Crystal	Symmetry	Case	Theory	Result	expt.
Li2TaVO6	#146	uniaxially strained by +3% along [0001]	PBE	cell parameter a 5.074 angstrom; unit cell dimension c 14.11 angstrom; mass density 5.410 g cm⁻³; mean NN distance 1.861 angstrom; shortest Ta–neighbor distance in the first coordination shell 1.875 angstrom; maximum first-shell Ta–neighbour separation r_max 1.875 angstrom	-
Al2SbAs	P-4m2	-	PBE	cell parameter a 4.230 angstrom; unit cell dimension c 5.989 angstrom; mass density 3.885 g cm⁻³; mean NN distance 2.560 angstrom	-
Fe2CoNi	#123	-2% (001) biaxial strain	PBEsol	cell parameter a 2.812 angstrom; unit cell dimension c 5.529 angstrom; mass density 8.707 g cm⁻³; mean NN distance 2.418 angstrom; shortest Co–neighbor distance in the first coordination shell 2.414 angstrom; maximum first-shell Co–neighbour separation r_max 2.812 angstrom	-
InAlP2	P-4m2	+1.6% uniaxial strain along [001]	PBEsol	cell parameter a 3.986 angstrom; unit cell dimension c 5.755 angstrom; mass density 3.699 g cm⁻³; mean NN distance 2.424 angstrom; shortest Al–neighbor distance in the first coordination shell 2.388 angstrom; maximum first-shell Al–neighbour separation r_max 2.388 angstrom	-
WMoRh3Al7	#149	-	PBE	cell parameter a 4.950 angstrom; unit cell dimension c 8.442 angstrom; mass density 7.206 g cm⁻³; mean NN distance 2.643 angstrom	-
NbPt2S2Te4	#156	-	PBE+D3(BJ)	cell parameter a 3.795 angstrom; unit cell dimension c 16.25 angstrom; mass density 8.667 g cm⁻³; mean NN distance 2.607 angstrom; shortest S–neighbor distance in the first coordination shell 2.485 angstrom; maximum first-shell S–neighbour separation r_max 2.534 angstrom	-
Ge2SSe	#31	-	rev-vdW-DF2	cell parameter a 3.792 angstrom; b 10.83 angstrom; unit cell dimension c 4.337 angstrom; mass density 4.779 g cm⁻³; mean NN distance 2.511 angstrom; shortest S–neighbor distance in the first coordination shell 2.439 angstrom	-
TaNbNi2Al4	#8	+0.75% (001) biaxial strain	PBEsol	cell parameter a 8.994 angstrom; b 3.793 angstrom; unit cell dimension c 7.505 angstrom; mass density 7.152 g cm⁻³; mean NN distance 2.644 angstrom; shortest Ni–neighbor distance in the first coordination shell 2.603 angstrom	-
SnCSi6	#160	+1.5% (0001) biaxial strain	PBE	cell parameter a 7.635 angstrom; unit cell dimension c 9.273 angstrom; mass density 3.185 g cm⁻³; mean NN distance 2.191 angstrom; shortest C–neighbor distance in the first coordination shell 2.048 angstrom; maximum first-shell C–neighbour separation r_max 2.048 angstrom	-
HfZr2TiSi4	#6	uniaxially strained by -1% along [001]	PBE	cell parameter a 6.910 angstrom; b 3.770 angstrom; unit cell dimension c 10.35 angstrom; mass density 6.421 g cm⁻³; mean NN distance 2.566 angstrom; shortest Hf–neighbor distance in the first coordination shell 2.648 angstrom	-
In2AlAs2Sb	#156	-0.8% (0001) biaxial strain	PBEsol	cell parameter a 4.275 angstrom; unit cell dimension c 10.64 angstrom; mass density 5.208 g cm⁻³; mean NN distance 2.577 angstrom; shortest Sb–neighbor distance in the first coordination shell 2.730 angstrom; maximum first-shell Sb–neighbour separation r_max 2.802 angstrom	-
stannite copper cadmium germanium selenide	#121	-	r2SCAN	cell parameter a 5.778 angstrom; unit cell dimension c 11.08 angstrom; mass density 5.638 g cm⁻³; mean NN distance 2.440 angstrom; shortest Se–neighbor distance in the first coordination shell 2.407 angstrom; maximum first-shell Se–neighbour separation r_max 2.666 angstrom	a = 5.75 Å, density 5.45 g/cm³ (α, stannite type)